1. gold cobalt iridium telluride Au4Co3IrTe8 [R-3m]: SevenNet-l3i5 (machine-learned potential) (remark: without LO-TO splitting) highest zone-center phonon frequency 234 cm⁻¹
2. CdGa4P4Se [Cm]: SevenNet-0 (machine-learned potential) lowest optical phonon at the zone centre (negative if imaginary) 33.26 cm⁻¹
3. In2TeSe [P-3m1]: vdW-DF-cx formation energy -0.38 eV per atom
4. Ti-Cu-Ni compound Ti4CuNi [P4/mmm], at 8 GPa: mBEEF density of states within about 0.2 eV of the Fermi level 0.590 states/eV per atom
5. IrNTe [P21/c]: r²SCAN hole mass (harmonic mean over directions) 0.643 m_e, shear modulus (Hill average) 105.6 GPa, Young's modulus (Hill average) 267.5 GPa, Poisson's ratio (Hill average) 0.267, longitudinal speed of sound in a polycrystal 5.290 km/s, transverse speed of sound in a polycrystal 2.984 km/s
6. cadmium mercury zinc sulfide Cd2HgZnS4 [Pm]: LDA volume 23.0 Å³ per atom
7. Al4BAs4Sb [R3m]: r²SCAN volume 22.4 Å³ per atom
8. beta-lithium phosphate, -3% uniaxial strain along [100], other dimensions held: G0W0+BSE binding energy of the lowest direct exciton 1.329 eV, refractive index at 589 nm with excitons 1.610 [observed: unstrained Li3PO4 (Pmn21): refractive index = 1.553 (at 589 nm, least principal value, optical mineralogy)]
9. copper tungsten silicide Cu5WSi4 [P4/mmm]: HSE12s (remark: doubtful) density of states within about 0.2 eV of the Fermi level 0.319 states/eV per atom
10. Hf-Pt-Al compound Hf6PtAl2 [P-62m]: LDA density of states within about 0.2 eV of the Fermi level 0.910 states/eV per atom
11. TaMnNi2 [I4/mmm]: GGA-PBEsol net magnetic moment 0.56 μB per atom
12. AlCoNiCu [Pmmm]: HSEsol (remark: doubtful) bulk modulus 156 GPa